DFT results

formula	symmetry	case	theory	result	experiment
Al$_{4}$CO$_{4}$	Cc	-	HSE	calculated direct band gap 5.07 eV	-
K2CuV2O6(O2)	P21	-	r2SCAN+U	compression modulus 32 GPa	-
TiAlLaCaO$_{6}$	Pc	-	r²SCAN	mass per unit volume 5.24 g/cm^3; formation energy with respect to competing phases 7 meV/atom; atomization energy per atom 6.66 eV atom⁻¹	-
intermetallic Y$_{4}$NiAu$_{3}$Pb$_{4}$	P$\bar{4}$3m	-	r²SCAN	shear modulus of elasticity 37 GPa; Young's modulus E 97 GPa	-
half-Heusler SnPtMg	-	-	r²SCAN	average volume per atom 21 Å3/atom	-
PbSn3(SO4)4F8	P1	-	r2SCAN+rVV10	CB to CB+1 separation ΔE at the CBM k-point 1.68 eV; smallest energy separation to the next band among states near the valence band maximum 0.02 eV; effective hole mass m$_{h}$* along the direction of smallest mass 6.11 m_e; m$_{h}$* along the heaviest direction 23.69 m_e; abs(E$_{v}$↑ − E$_{v}$↓) 0.00 eV; separation ΔE between the top valence band and the next lower band at the hole band edge 0.11 eV	-
ZnNa$_{2}$GeO$_{4}$	Pc	(010) surface plane	r²SCAN	IP 5.7 eV	-
Ni20InSn2B6	Fm-3m	(100) surface, no spin	r²SCAN	electron work function 4.7 eV	-
W$_{4}$Nb$_{4}$AuBi$_{9}$O$_{36}$	Pm	-	r²SCAN	mass per unit volume 8.48 g/cm^3; formation energy with respect to competing phases 46 meV/atom; atomization energy per atom 5.41 eV atom⁻¹	-
NaMg2GaTe4	C2/m	(110) surface	r2SCAN+rVV10	E$_{surf}$ 0.3 J/m²	-
AlPbSbO$_{6}$	P312	-	r2SCAN+rVV10	mass per unit volume 6.57 g/cm^3; formation energy with respect to competing phases 264 meV/atom; atomization energy per atom 4.64 eV atom⁻¹	-
MgPH	C2	-	HSE06 with spin-orbit coupling where it matters, at 300 K	hole density-of-states effective mass (HSE06) 2.06 m_e	-
TlCo2PtO6	Cmcm	-	r²SCAN	mass per unit volume 7.16 g/cm^3; formation energy with respect to competing phases 90 meV/atom; atomization energy per atom 4.42 eV atom⁻¹; DOS at E$_{F}$ 0.11 per eV per atom	-
Hf$_{2}$Sc$_{3}$B$_{4}$N$_{3}$	P6$_{3}$/mmc	(10$\bar{1}$8) surface plane	r²SCAN	E$_{surf}$ 2.6 J/m²	-
Cd$_{3}$S$_{2}$BrCl	P2$_{1}$3	-	HSE	calculated direct band gap 3.37 eV; calculated band gap including spin-orbit coupling 3.26 eV	-
scandium indium sulfide (ScInS$_{2}$)	R$\bar{3}$m	-	r2SCAN+rVV10	average volume per atom 22 Å3/atom	-
bismuth niobium oxide (Bi$_{3}$NbO$_{8}$)	P$\bar{1}$	-	r²SCAN	average volume per atom 14 Å3/atom	-
barium copper phosphide (Ba$_{2}$CuP$_{2}$)	C2/m	-	vdW-DF-cx	formation energy -0.9 eV atom⁻¹	-
Li3NbSe4	Pmn21	-	r2SCAN+rVV10	calculated direct band gap 2.39 eV	-
intermetallic Ti$_{4}$CuAu$_{3}$	P4/nmm	point defect V$_{Cu}^{0}$, Cu-rich	r²SCAN	defect formation enthalpy ΔH$_{f}$ 1.2 eV	-
GaInNa$_{2}$Ge$_{4}$N$_{8}$	P1	-	G0W0 from r2SCAN	calculated E$_{g}$^G₀W₀ 3.13 eV	-
ZrSeS	P-3m1	-	the study of doping limits (r2SCAN+rVV10, against HSE06's band edges)	n-type doping limit below the conduction band minimum -0.70 eV	-
strontium vanadium oxide (SrV$_{2}$O$_{5}$)	Pmmn	-	HSE	average volume per atom 13 Å3/atom	-
scandium tantalum oxide (ScTaO$_{4}$)	I$\bar{4}$m2	-	r²SCAN	mass per unit volume 6.10 g/cm^3; formation energy with respect to competing phases 31 meV/atom; atomization energy per atom 7.34 eV atom⁻¹	-
zirconium tungsten boride (ZrW$_{2}$B$_{3}$)	Cmcm	(113) surface plane	r²SCAN	E$_{surf}$ 2.6 J/m²	-
niobium sulfide (Nb$_{2}$S$_{3}$)	Pnma	-	r²SCAN	maximum atomic magnetic moment μ$_{max}$ 0.81 Bohr magnetons; μ$_{0M}$ 0.00 T; magnitude of the spin polarization at the Fermi level 0.00 %; energy gain of the FM state over the most stable alternative spin configuration -88 meV per magnetic atom	-
Li3Ta8Ir8Al3Sn5	Pmm2	-	GGA-PBEsol	average volume per atom 17 Å3/atom	-
monoclinic VLaO$_{4}$	-	-	r²SCAN	calculated band gap 3.9 eV	band gap 3.4 eV (monoclinic monazite, powder, 300 K, diffuse reflectance)
CsK(SH)(SeH)	P21/m	-	r2SCAN+rVV10	compression modulus 14 GPa	-
tantalum nitride (Ta$_{7}$N$_{9}$)	Immm	-	r²SCAN	average volume per atom 11 Å3/atom	-
intermetallic V$_{7}$Ir	I4/mmm	-	r²SCAN	formation energy -0.3 eV atom⁻¹	-
CaOs2Ge2	I4/mmm	-	r²SCAN	compression modulus 131 GPa	-